Simulation summary

Crystal	Symmetry	Theory	Remark	Result	measured
F1 H1 Mg1	Pmn2<sub>1</sub>	r2SCAN+rVV10	-	theoretical smallest direct band-gap energy E<sub>g</sub>,dir 5.60 eV	-
2H-AgInO2	P63/mmc	r2SCAN+rVV10	-	theoretical smallest direct band-gap energy E<sub>g</sub>,dir 1.50 eV	AgInO2 (3-layer polytype, R-3m): smallest direct gap 3.0 eV (powder, diffuse reflectance)
K3 Rb1 S4	C2	r2SCAN+rVV10	-	theoretical smallest direct band-gap energy E<sub>g</sub>,dir 2.44 eV	-
SrO	P63/mmc	r2SCAN	-	theoretical smallest direct band-gap energy E<sub>g</sub>,dir 3.03 eV	SrO (phase not stated): smallest direct gap 5.79 eV (2 K, at X)
Br1 F15 Li4 O8 Re4	Pm	HSE06	-	theoretical smallest direct band-gap energy E<sub>g</sub>,dir 3.44 eV; theoretical energy gap including spin-orbit interaction 3.29 eV	-
magnesium polonide	F-43m	HSE06	-	theoretical smallest direct band-gap energy E<sub>g</sub>,dir 1.88 eV	-
quicklime	-	HSE06	-	theoretical smallest direct band-gap energy E<sub>g</sub>,dir 5.73 eV	smallest direct gap 6.88 eV (NaCl structure, 2 K, at X)
Ca11 Cl4 Te9	R-3m	HSE06	-	theoretical smallest direct band-gap energy E<sub>g</sub>,dir 3.67 eV	-
RbGeBr3	P21/m	HSE06	-	theoretical smallest direct band-gap energy E<sub>g</sub>,dir 4.07 eV	-
sodium hydroxide	Pnma	HSE06	-	theoretical smallest direct band-gap energy E<sub>g</sub>,dir 5.30 eV	-
ScAlO3 perovskite	Pnma	PBE0	-	theoretical smallest direct band-gap energy E<sub>g</sub>,dir 7.55 eV; mass per unit volume 4.31 g/cm³	density 4.28 g/cm³ (perovskite)
Al1 C1 O1 Sc1	R-3m	HSE06	-	theoretical smallest direct band-gap energy E<sub>g</sub>,dir 2.45 eV; mass per unit volume 3.59 g/cm³; formation energy ΔE<sub>cp</sub> relative to the most competing phases 12 meV atom⁻¹	-
Mg1 O4 Te1	P2/c	HSE06	-	theoretical smallest direct band-gap energy E<sub>g</sub>,dir 3.76 eV	-
N2 Th1 Zn1	R-3m	HSE06+D3	-	theoretical smallest direct band-gap energy E<sub>g</sub>,dir 3.08 eV; mass per unit volume 7.62 g/cm³; formation energy ΔE<sub>cp</sub> relative to the most competing phases 64 meV atom⁻¹	-
Sm5AgS8	I-4	HSE06	4f levels left out	theoretical smallest direct band-gap energy E<sub>g</sub>,dir 2.74 eV	-
TlCa2BiO6	R3	HSE06	-	theoretical smallest direct band-gap energy E<sub>g</sub>,dir 1.81 eV	-
NbO2Br	Ama2	HSE06	-	theoretical smallest direct band-gap energy E<sub>g</sub>,dir 2.88 eV	-
Co1 K1 O2	P4/nmm	HSE06	-	theoretical smallest direct band-gap energy E<sub>g</sub>,dir 3.27 eV	-
B6 Ba2 Cd1 O12	R-3	HSE06	-	theoretical smallest direct band-gap energy E<sub>g</sub>,dir 6.87 eV	-
Ba1 Ga1 Ge1 H1	P3m1	r2SCAN+rVV10	-	theoretical smallest direct band-gap energy E<sub>g</sub>,dir 0.62 eV	-
Cu1 K1 Na2 O2	I4/mmm	HSE06	-	theoretical smallest direct band-gap energy E<sub>g</sub>,dir 3.86 eV	-
Ag2 Cl6 Zr1	R-3	HSE06	-	theoretical smallest direct band-gap energy E<sub>g</sub>,dir 3.99 eV	-
O8 Po1 Si2 Th1	I-4m2	HSE06	-	theoretical smallest direct band-gap energy E<sub>g</sub>,dir 5.41 eV	-
paraelectric barium monoaluminate	-	HSE06	-	theoretical smallest direct band-gap energy E<sub>g</sub>,dir 5.77 eV	BaAl2O4 (P63): band gap 5.8 eV (approximate)
barium azide	P2<sub>1</sub>/m	HSE06	-	theoretical smallest direct band-gap energy E<sub>g</sub>,dir 5.09 eV	-
strontium nickelate	C2/m	r2SCAN+U	-	theoretical smallest direct band-gap energy E<sub>g</sub>,dir 2.02 eV	-
Al1 Ca1 H1 Si1	P3m1	HSE06	-	theoretical smallest direct band-gap energy E<sub>g</sub>,dir 1.68 eV	-
wurtzite beryllium telluride	-	HSE06	-	theoretical smallest direct band-gap energy E<sub>g</sub>,dir 3.53 eV; theoretical energy gap including spin-orbit interaction 2.59 eV	BeTe (F-43m): smallest direct gap 4.2 eV; BeTe (zincblende, F-43m): band gap 2.7 eV
As2 Be1 Ca1 Zn1	P2/m	HSE06	-	theoretical smallest direct band-gap energy E<sub>g</sub>,dir 1.24 eV	-
N1 O1 Sc1 Zn1	P3m1	HSE06+D3	-	theoretical smallest direct band-gap energy E<sub>g</sub>,dir 4.00 eV; mass per unit volume 5.19 g/cm³	-
As1 B2 P1	I-42d	HSE06	-	theoretical smallest direct band-gap energy E<sub>g</sub>,dir 2.05 eV	-
TiS2	P63mc	r2SCAN+D4	-	theoretical smallest direct band-gap energy E<sub>g</sub>,dir 0.61 eV	-